Simulation summary

r²SCAN predicts that La2Ni8GaCu (P-6m2, #187) has a formation energy of -0.3 eV per atom.
CHGNet 0.3.0 (machine-learned potential) predicts that orthorhombic PtSi (Pnma) has a volume of 16 Å^3/atom. In the lab, PtSi (Pnma) shows a volume of 14.95 Å³/atom (diffraction).
PET-OMat-S (machine-learned potential) predicts that CaZn2 (Imma, #74) has a formation energy of -0.3 eV per atom. Measurements on it find a formation enthalpy of -22.5 kcal/mol (298 K).
r²SCAN predicts that CsCl-type ruthenium monosilicide has a mean density of states in a window of roughly ±0.2 eV centred on EF of 0.110 states/eV per atom.